Computed values

CdNpO₈Te₂ (space group C2/m, no. 12) by r²SCAN+rVV10 -> formation energy -1.81 eV/atom
AlGdO₃ perovskite (space group Pnma, no. 62) by DFT (r2SCAN) -> formation energy -3.58 eV/atom [experimental value: formation enthalpy = -1785 kJ/mol (perovskite, 298 K)]
Sr₀.₇₅Ca₀.₂₅Rh₂Ge₂ (space group I4/mmm, no. 139), chemically disordered alloy by DFT (r2SCAN) -> formation energy -0.85 eV/atom
MnPt0.75Ir0.25 (space group P4/mmm), random alloy by DFT (r2SCAN) -> formation energy -0.67 eV/atom
MoWB (space group I4/mcm, no. 140), chemically disordered alloy by DFT (r2SCAN) (remark: The cell didn't keep the structure that is given, since the atoms of one kind of site moved 0.17 Å together, so its values are those of a distorted form) -> formation energy -0.30 eV/atom
MnIr₀.₅Al₀.₅ (space group P4/mmm, no. 123), chemically disordered alloy by DFT (r2SCAN) -> formation energy -0.44 eV/atom
Ca2Ge0.625Si0.375O4 (space group Pnma), random alloy by DFT (r2SCAN) -> formation energy -3.00 eV/atom
Cu₁.₂₅Ag₀.₇₅ZnSiS₄ (space group Pc, no. 7), chemically disordered alloy by DFT (r2SCAN) -> formation energy -0.64 eV/atom
GaSe₀.₅Te₀.₅ (space group P6₃/mmc, no. 194), chemically disordered alloy by r²SCAN+rVV10 -> formation energy -0.53 eV/atom
TaCoS₄ (space group Pmn2₁, no. 31) by r²SCAN+rVV10 -> formation energy -0.86 eV/atom
LaAu2Sn2 (space group P4/nmm) by DFT (r2SCAN) -> formation energy -0.67 eV/atom
CaMnO3 (space group Pnma) by r²SCAN+U -> formation energy -2.54 eV/atom [experimental value: formation enthalpy = -1238 kJ/mol (powder)]
MoInF₆ (space group C2/m, no. 12) by r²SCAN+U+rVV10 -> formation energy -2.74 eV/atom
C10H14Cd2Cl4CuN4O8 (space group P-1) by r²SCAN+rVV10 -> formation energy -0.65 eV/atom
YTa₀.₂₅Nb₀.₇₅O₄ (space group C2/c, no. 15), chemically disordered alloy by DFT (r2SCAN) -> formation energy -3.49 eV/atom
MgHg3Te4 (space group P-43m) by r²SCAN+rVV10 -> formation energy -0.36 eV/atom